1. Hg3As2 (Pn-3m): HSE03 calculated band gap 0.00 eV
2. NiSbTe4 (P2/m), -0.8% biaxial strain in the (010) plane: PBE+D3(BJ) volume 25.6 Å³/atom
3. ZrTi3Si3Ge (No. 6), (001) biaxial strain, ε = -0.8%: GGA-PBEsol longest distance from Zr to its first shell of neighbours 2.922 Å, strain normal to the (001) plane 0.727 %
4. rocksalt hafnium nitride (No. 225): r²SCAN density of states within about 0.2 eV of the Fermi level 0.289 states/eV per atom
5. YCu (No. 221), fixed YRh cell: GGA-PBEsol Drude plasma energy (mean over directions) 5.363 eV, resistivity times mean free path, ρλ (mean over directions) 10.81 10⁻¹⁶ Ω m²
6. yttrium tantalate (YTaO4) (No. 115): GGA-PBE volume 11.6 Å³/atom [measured: YTaO4 (P2/c): volume 12.22 Å³/atom (diffraction)]
7. ZnCdSc4O8 (F-43m): rSCAN calculated band gap 3.62 eV
8. Ge5Si7 (No. 156), [1-100] axis strained uniaxially by +2%: GGA-PBEsol mean transverse strain -0.447 %
9. Hf2TiNb2N5 (No. 107): GGA-PBE density 10.00 g/cm³, mean distance to the nearest neighbour 2.178 Å, lattice constant a 3.137 Å, lattice constant c 22.29 Å, mean distance from the Ti site to its 6 nearest neighbours 2.214 Å
10. TiSnSe4 (No. 164): GGA-PBEsol (remark: doubtful) density of states within about 0.2 eV of the Fermi level 0.205 states/eV per atom
11. InAlSb2 (No. 160): GGA-PBE calculated band gap 0.18 eV
12. SrGe2Si2 (No. 164): MACE-MPA-0 (machine-learned potential) bulk modulus 46 GPa
13. Sr2HfPbO6 (P4/mmm): GGA-PBE electron effective mass 0.21 m_e
14. NaLaPb2O6 (No. 121), fixed NaLaSn2O6 cell: mBJ hole mass (harmonic mean over directions) 0.649 m_e
15. LiBiTi2O6 (No. 146): PET-OMAD-S (machine-learned potential) volume 11.3 Å³/atom
16. cadmium oxide (CdO) (No. 225): LDA (remark: doubtful) density of states within about 0.4 eV of the Fermi level 0.050 states/eV per atom